Q: What does SCAN give for KIBr2 [R-3m]?
A: The calculated lowest direct bandgap is 2.312 eV.

Task: estimate the MACE-MPA-0 (machine-learned potential) result for Ti₂Co₂In [P4/mbm].
Answer: elastic stiffness constant C44 47.19 GPa, VRH Poisson's ratio 0.342, polycrystalline P-wave velocity 5.055 km/s, aggregate shear-wave velocity V_S 2.476 km/s and Debye temperature derived from elastic moduli 338.2 K

Q: What does LAK give for VMnFe [P4/nmm] (remark: doubtful)?
A: The magnetic moment per atom is 1.5 μB per atom.

Task: estimate the DFT-PBEsol result for Pd3NiSn2Sb6 [R-3] (+0.5% biaxial strain in the (10-10) plane).
Answer: D(E) averaged from about 0.4 eV below to about 0.4 eV above E_F 0.437 states/eV per atom, strain energy 0.293 meV per atom and average in-plane stress (tensile positive) 0.448 GPa

Task: estimate the DFT-r2SCAN result for Pt₂ZnSi₂ [P3̄m1] (external pressure of 8 GPa).
Answer: average volume per atom 15 Å³ per atom

Task: estimate the PET-OMat-S (machine-learned potential) result for Hg₅CdS₃Se₃ [P3m1].
Answer: ΔE_f -0.2 eV per atom

Q: What does HISS give for VTeS [P2/m] (spin-unpolarized) (remark: doubtful: it includes the strain energy of another functional's geometry)?
A: The ΔE with respect to the FM-initialized state is 856.6 meV per V atom.

Q: What does rVV10 give for C8H20Cu2I2N4S4 [P-1]?
A: The calculated lowest direct bandgap is 1.956 eV.

Q: What does HSEsol give for PCl₅ [P4/nmm]?
A: The calculated bandgap is 2.5 eV.

Task: estimate the rev-vdW-DF2 result for MnTe₂ [R3̄m] (ε_biax = -1.6% in the (0001) plane).
Answer: magnetic moment per atom 0.9 μB per atom

Q: What does DFT-HSE06 give for Y2Mn2Ga2B [C2/m]?
A: The D(E) averaged from about 0.2 eV below to about 0.2 eV above E_F is 0.356 states/eV per atom.

Q: What does vdW-DF give for Ni4P2O9 [Pnma]?
A: The magnetic moment per atom is 0.5 μB per atom.

Q: What does DFT-r2SCAN give for Ca₂CuGe₂ [C2/m] (+1% strain applied along the [100] axis)?
A: The lattice parameter a is 10.68 Å, the unit-cell parameter b is 4.343 Å, the lattice constant c is 10.56 Å, the volumetric mass density is 4.487 g/cm^3, the average nearest-neighbor distance is 2.731 Å and the shortest Ge nearest-neighbour distance is 2.502 Å.

Task: estimate the DFT-PBEsol result for Ru₄FeAl₃ [P4/mmm].
Answer: lattice parameter a 4.176 Å, lattice constant c 5.940 Å, volumetric mass density 8.672 g/cm^3, average nearest-neighbor distance 2.555 Å, shortest Ru nearest-neighbour distance 2.547 Å and longest center-to-vertex distance in the Ru coordination polyhedron 3.024 Å

Q: What does DFT-PBEsol give for Pd₅AgP [P4/mmm] (remark: doubtful: two programs disagree under PBEsol)?
A: The RI at 193 nm is 1.309.

Q: What does DFT (LDA) give for Hf₂CN [Pmm2]?
A: The D(E) averaged from about 0.4 eV below to about 0.4 eV above E_F is 0.204 states/eV per atom.

Task: estimate the r²SCAN+D3(BJ) result for Zr2TiS2Se4 [P3m1] (-2% biaxial strain in the (0001) plane).
Answer: average volume per atom 23 Å³ per atom

Q: What does DFT-r2SCAN give for NiCo₂HfO₆ [R3] (ε_biax = +2.4% in the (0001) plane)?
A: The average volume per atom is 10 Å³ per atom.

Q: What does r²SCAN+rVV10 give for GeH4 [P212121]?
A: The median energy of optical excitations is 8.730 eV.

Q: What does DFT-PBEsol give for LaFe₂Ga [P6₃/mmc] (FM state)?
A: The lattice parameter a is 4.164 Å, the lattice constant c is 9.807 Å, the volumetric mass density is 7.224 g/cm^3 and the average nearest-neighbor distance is 2.460 Å.

Q: What does DFT-r2SCAN give for ZnInPO [Pmc2₁] (-2.25% strain applied along the [100] axis)?
A: The average volume per atom is 18 Å³ per atom.

Task: estimate the optPBE-vdW result for Pb₂FeH₆ [Fm3̄m] (remark: doubtful: it includes the strain energy of another functional's geometry).
Answer: ΔE_f 0.2 eV per atom

Task: estimate the DFT-r2SCAN result for Ti2TaIr [P42/mmc].
Answer: ΔE_f -0.6 eV per atom

Task: estimate the DFT (LDA) result for C₃H₁₂GaN [R3m] (external pressure of 6 GPa).
Answer: average volume per atom 7 Å³ per atom
As measured, C3H12GaN (R3m) at ambient pressure has a volume of 9.78 Å³/atom (150 K, diffraction).